compound & symmetry & theory & K_0 [GPa] & experiment \\
\hline
ordered Sn₀.₅Ge₀.₂₅Si₀.₂₅ & P3m1, #156 & PET-MAD-S 1.6 (machine-learned potential) & 55 & - \\
ordered Mg₀.₅Cd₀.₅Te & P3m1, #156 & DFT (LDA) & 42 & - \\
InGa2AlO6 & R3 & DFT-PBE & 187 & - \\
MgO & Fm3̄m, #225 & PET-OMAD-S (machine-learned potential) & 163 & bulk modulus = 163.1 GPa (experimental value quoted from Sinogeikin and Bass) \\